DFT results

Mn3Fe4Co (C2/m) by PBE (remark: doubtful) -> net moment 1.70 μB/atom
rock-salt CrN (Fm-3m) by PET-OMat-S (machine-learned potential) (remark: not the ground state) -> shear modulus (Hill average) 136.0 GPa, Young's modulus (Hill average) 332.9 GPa, elastic constant C11 453.1 GPa, elastic constant C12 74.52 GPa, elastic constant C44 108.8 GPa, Poisson's ratio (Hill average) 0.224; vs experimental value: Young's modulus = 400 GPa (298 K); CrN (Fm-3m): C11 = 540 GPa (film, X-ray diffraction strain analysis of a polycrystalline coating), Poisson's ratio = 0.22 (film)
magnesium silicon arsenide (R3̄m, #166) by MACE-MPA-0 (machine-learned potential) -> shear modulus (Hill average) 38.93 GPa, Young's modulus (Hill average) 99.34 GPa, elastic constant C11 130.2 GPa, elastic constant C12 48.30 GPa, elastic constant C13 47.63 GPa, elastic constant C33 118.0 GPa
ZnCdSSe (P3m1, #156), using the HgZnSSe cell parameters by PET-MAD-S 1.6 (machine-learned potential) -> bulk modulus 56 GPa
Al₂NP (P3m1, #156), biaxial ε∥ = -2.4%, (0001) plane by RPBE -> energy relative to the unstrained cell 13.03 meV/atom, mean in-plane stress, positive in tension -5.353 GPa
Hg₂Au₂Ca₃Sr₃ (Amm2, #38) by PBE+D3 (remark: doubtful) -> density of states within about 0.2 eV of the Fermi level 0.561 states/eV per atom
AgAu4Pd (P-6m2), at 6 GPa by r2SCAN (remark: doubtful) -> density of states within about 0.2 eV of the Fermi level 0.304 states/eV per atom
Al₂ScLaO₆ (P3̄m1, #164), biaxial ε∥ = -0.5%, (101̄0) plane by PBE -> mean electron mass 0.41 m_e
AlLuSc₂O₆ (R3, #146) by LDA -> volume 11.0 Å³/atom
ReSnS₃Se (P3m1, #156), 0.5 GPa by rVV10 -> change in volume -1.383 %
MgScGe2 (Amm2), +1.6% biaxial strain in the (001) plane by r2SCAN -> density of states within about 0.2 eV of the Fermi level 0.448 states/eV per atom, mean Fermi velocity 4.353 10⁵ m/s
BaSrCaMgSi2O8 (P3m1) by GLLB-SC -> theoretical band gap 8.44 eV
cubic PbVO3 (Pm-3m), no spin by WC (remark: doubtful: it includes the strain energy of another functional's geometry) -> energy relative to the ferromagnetic start 15.65 meV per V atom
TaW2MoP4 (Pmm2), +3% uniaxial strain along [100] by PBE -> volume 15.1 Å³/atom
Co₉MoTa₂ (R3m, #160) by MACE-MPA-0 (machine-learned potential) -> elastic constant C44 94.05 GPa, Poisson's ratio (Hill average) 0.298, longitudinal speed of sound in a polycrystal 5.745 km/s, transverse speed of sound in a polycrystal 3.083 km/s, elastic Debye temperature 448.1 K
brookite TiO2 (Pbca), +1% biaxial strain in the (001) plane, other dimensions held by LAK -> hole mass (harmonic mean over directions) 1.536 m_e; vs experimental value: unstrained TiO2 (anatase, I41/amd): hole mass = 0.8 m_e (298 K)
cubic argentous oxide (Pn3̄m, #224) by RPBE -> lowest optical phonon at the zone centre (negative if imaginary) 56.26 cm⁻¹
Co₃RuGeSi₃ (R3, #146), biaxial ε∥ = -1.5%, (0001) plane by PET-OMat-S (machine-learned potential) -> energy relative to the unstrained cell 5.959 meV/atom, mean in-plane stress, positive in tension -5.454 GPa
rock-salt tantalum(IV) carbide (Fm3̄m, #225) by MS2 -> volume 11.0 Å³/atom; vs experimental value: volume = 11.04 Å³/atom (diffraction)
FeCuBaYO₅ (P4mm, #99), biaxial ε∥ = -0.5%, (001) plane by PBE -> volume 13.1 Å³/atom
NiRu (P4/mmm, #123) by PBEsol -> density of states within about 0.2 eV of the Fermi level 1.355 states/eV per atom, mean Fermi velocity 3.751 10⁵ m/s
GaB2As3 (Imm2), -0.5% biaxial strain in the (001) plane by revPBE -> mean electron mass 0.34 m_e
potassium tetraoxoruthenate(VII) (I4₁/a, #88), biaxial ε∥ = +1.5%, (110) plane by PBE -> net moment 0.16 μB/atom
rutile-type iron difluoride, [110]–[001] shear strain: +3.38% by PBE -> lowest optical phonon at the zone centre (negative if imaginary) 81.42 cm⁻¹
Be5S4Te (I-4m2) by PET-MAD-S 1.6 (machine-learned potential) -> energy of formation -1.03 eV/atom
face-centered cubic gold by rev-vdW-DF2 -> bulk modulus 156 GPa; vs experimental value: bulk modulus = 169 GPa (298 K)
2H-aluminum monophosphide by PBEsol -> volume 20.4 Å³/atom
Hg2SeTe (P3m1), on the lattice of Cd2SeTe by PBEsol -> mean distance to the nearest neighbour 2.686 Å, mean distance from the Hg site to its 4 nearest neighbours 2.727 Å
Si2CO6 (C222) by SevenNet-0+D3(BJ) (machine-learned potential) -> volume 11.7 Å³/atom
Nb₃WSe₇Te (P3m1, #156), biaxial ε∥ = -0.75%, (0001) plane by r²SCAN+D3(BJ) -> volume 22.1 Å³/atom
Zn₂Mg₂STe₃ (Pm, #6), +1.6% biaxial strain parallel to (001), zero out-of-plane strain by PBEsol -> hole mass (harmonic mean over directions) 0.288 m_e, energy relative to the unstrained cell 4.030 meV/atom, mean in-plane stress, positive in tension 1.478 GPa
Mo₂S₃Te (P3̄m1, #164), ordered P3m1 structure with 5% unlike-atom pairs by MACE-MPA-0+D3(BJ) (machine-learned potential) -> volume 19.0 Å³/atom